Simulation summary

Compound & Space group & System & experimental value & Method & Remark & Result \\
\hline
RuSiTi & P-62m & - & - & M11-L & - & calculated band gap E$_g$ 0.00 eV \\
MgSc$_2$Ti & P4/mmm & - & - & PBEsol & - & elastic constant C$_{13}$ 49.77 GPa; elastic constant C$_{33}$ 84.68 GPa; elastic constant C$_{44}$ 58.11 GPa; Poisson's ratio from the Hill-averaged bulk and shear moduli 0.262; v$_L$ (polycrystal) 5.823 km s⁻¹; aggregate shear-wave velocity V$_S$ 3.308 km s⁻¹ \\
CN$_2$Nb$_2$Zr & I4mm & - & - & PET-MAD-S 1.6 (machine-learned potential) & without LO-TO splitting & highest-frequency Γ mode without LO–TO splitting 626 1/cm \\
B$_4$P$_3$Sb & P3m1 & - & - & r2SCAN & - & volume per atom 13.2 Å^3/atom \\
SrLa2S2F4 & I4/mmm & - & - & r²SCAN+D3(BJ) & - & volume per atom 17.9 Å^3/atom \\
Y3Au2In & P4/mmm & +2% biaxial strain in the (100) plane & - & PET-OMat-S (machine-learned potential) & - & strain energy 5.971 meV/atom; average in-plane normal stress (+ tensile, − compressive) 1.943 GPa \\
Br$_6$CdInRb & P312 & - & - & r2SCAN & - & lattice parameter along the a axis 7.069 Å; lattice constant c 7.684 Å; ρ 3.955 g/cc; mean NN distance 2.792 Å \\
GeO$_2$ & Ima2 & uniaxial [100] strain of +2%, laterally clamped & unstrained GeO2 (rutile, P42/mnm): band gap = 4.68 eV (10 K, optical absorption) & HSE06 & - & calculated minimum vertical band gap 5.700 eV \\
CrN$_3$Sc$_2$ & I4/mmm & - & - & r2SCAN & not the ground state; without LO-TO splitting & highest-frequency Γ mode without LO–TO splitting 641 1/cm \\
C$_2$O$_6$SrZn & R-3 & - & - & SevenNet-l3i5+D3(BJ) (machine-learned potential) & - & bulk elastic modulus 87 GPa \\
Br$_2$NbO & C2 & - & - & LDA & - & ΔE$_f$ -1.87 eV per atom \\
NbRuSi & P-6m2 & - & - & PET-OMat-S (machine-learned potential) & - & volume per atom 15.0 Å^3/atom \\
NbSi$_2$V$_2$ & P4/mbm & - & - & HSE06 & - & calculated band gap E$_g$ 0.00 eV \\
ordered PtTeSe$_{0.5}$S$_{0.5}$ & Pm, No. 6 & - & - & r2SCAN & doubtful & bulk resistivity at room temperature 57.9 uOhm cm \\
AlPS3Se & P1 & +0.8% biaxial strain in the (001) plane & - & r2SCAN & - & lattice parameter along the a axis 5.685 Å; unit-cell parameter b 5.792 Å; lattice constant c 5.908 Å; ρ 2.686 g/cc; mean NN distance 2.120 Å; minimum first-shell distance around Al 2.276 Å \\
AsBi$_3$Mg$_2$Sn$_4$ & Cm & - & - & LDA & doubtful: it includes the strain energy of another functional's geometry & ΔE$_f$ -0.06 eV per atom \\